Simulation summary

According to B3LYP, hexagonal BN (+1.2% uniaxial deformation along [11-20]) has a computed lowest direct band-gap energy E_dir of 5.185 eV. Measurements on BN (hexagonal layered, P63/mmc) find a smallest direct gap of 6.36 eV (film, 300 K, photocurrent excitation spectroscopy).

According to r²SCAN, SnZrSe4 (#65) has a maximum distance from Se to its first-shell neighbors of 2.803 Å.

At the EAM (force field) level, Fe4Pd (R-3m) (remark: without LO-TO splitting) shows a top zone-centre optical mode of 288 cm⁻¹.

According to PBE0@PBE, Al2S3 (#9) has a computed band-gap energy of 4.68 eV. Experiment gives Al2S3 (α, P61) a band gap of 4.1 eV (300 K).

According to HSE06, Zn3MgTe4 (#38) (+1.5% biaxial strain parallel to (001)) has a computed band-gap energy of 2.04 eV. As measured, unstrained Zn3MgTe4 (alloy, F-43m) has a band gap of 2.4 eV (UV-vis-NIR transmittance).

At the PBE level, delta-WN shows a D(E) averaged from about 0.2 eV below to about 0.2 eV above EF of 0.522 states/eV per atom, a mean Fermi velocity ⟨vF⟩ of 6.946 10⁵ m/s, a Hill-averaged shear modulus GH of 161.3 GPa, a VRH Young's modulus of 423.3 GPa, an elastic stiffness coefficient c11 of 637.0 GPa and an elastic stiffness coefficient c12 of 194.7 GPa. As measured, WN (phase not stated) has a Young's modulus of 390 GPa (single crystal).

At the AM05 level, Ca2BaF6 (#164) (-1.6% biaxial strain parallel to (0001)) shows a computed lowest direct band-gap energy E_dir of 6.920 eV.

At the LDA level, NiCoGe2 (#26) (using the PdNiGe2 cell parameters) shows a computed band-gap energy of 0.00 eV.

At the LDA level, AlGaIn2O4 (#164) shows an E_f of -2.06 eV per atom.

At the r²SCAN level, TlCe3 (#221) shows a net magnetic moment μ of 1.21 μB/atom.

According to PBEsol, Sn3S2Se (#10) has an E_f of -0.45 eV per atom.

At the PBE level, Ti3HfO8 (#65) (+1.5% biaxial strain parallel to (010)) (remark: doubtful) shows a me* of 1.12 mₑ.

According to LDA, Ti3CaBa2O9 (#123) (remark: doubtful: it includes the strain energy of another functional's geometry) has an E_f of -3.50 eV per atom.

At the LDA level, cubic double perovskite MoMnSr2O6 (#225) shows a net magnetic moment μ of 0.33 μB/atom.

According to LDA, MoWSe4 (#187) has a computed lowest direct band-gap energy E_dir of 1.289 eV. Measurements on MoWSe4 (alloy, P63/mmc) find a smallest direct gap of 1.6 eV (80 K, reflectance).

According to PBE+D3(BJ), VAlO2Se2 (#187) (P = 4 GPa) has a volume of 13.8 Å³ per atom.

According to PBEsol, V2TaNbSi4 (#47) has a volume of 14.1 Å³ per atom.

At the SCAN level, TiZr2HfO8 (#111) (+1.5% biaxial strain parallel to (001)) shows a me* of 2.20 mₑ.

At the SevenNet-l3i5 (machine-learned potential) level, AuCe2O4 (#139) shows an E_f of -2.38 eV per atom.

At the LAK level, Lu6AuHg (Pm-3) shows a D(E) averaged from about 0.2 eV below to about 0.2 eV above EF of 0.893 states/eV per atom.

According to PET-OMat-S (machine-learned potential), MnO (#166) (-0.5% biaxial strain parallel to (0001)) (remark: doubtful) has a strain energy of 0.441 meV per atom and an avg. in-plane stress (+ = tension) of -1.260 GPa.

According to HSEsol, GaYN2 (#156) (using the InGaN2 cell parameters) has a computed lowest direct band-gap energy E_dir of 2.934 eV.

At the LDA level, TaBiPb2O6 (#87) shows a computed band-gap energy of 1.18 eV.

According to r²SCAN, TaGe (#216) (remark: doubtful: the cell is unstable against strain in DFT) has an elastic stiffness coefficient c11 of 110.9 GPa, an elastic stiffness coefficient c12 of 90.10 GPa and an elastic stiffness coefficient c44 of -7.37 GPa.

According to PET-OMat-S (machine-learned potential), InVCGe (R3m) has a lowest zone-centre optic mode frequency (negative when imaginary) of 61.55 cm⁻¹.

According to HSE06@PBE, ZrHfBaCaO6 (#6) (+2% uniaxial deformation along [100]) has a computed lowest direct band-gap energy E_dir of 5.616 eV.

According to Tersoff (force field), wurtzite BeO (#186) (-0.5% biaxial strain parallel to (0001)) has a strain energy of 0.640 meV per atom and an avg. in-plane stress (+ = tension) of -2.786 GPa.

According to r²SCAN+D3(BJ), GeSi3O8 (P3) has a volume of 15.9 Å³ per atom.

According to LAK, Zn2SrN2 (#10) (+1.6% uniaxial deformation along [100]) has a D(E) averaged from about 0.2 eV below to about 0.2 eV above EF of 0.157 states/eV per atom.

At the HSE06 level, an isolated sheet of W2S3Se shows a computed lowest direct band-gap energy E_dir of 2.374 eV.

According to LDA, 2H-GaSb has an elastic stiffness coefficient c44 of 26.95 GPa.

At the HSE06@PBE level, CaRb2H2Cl2 (#123) (using the K2CaH2Cl2 cell parameters) shows a computed band-gap energy of 5.00 eV.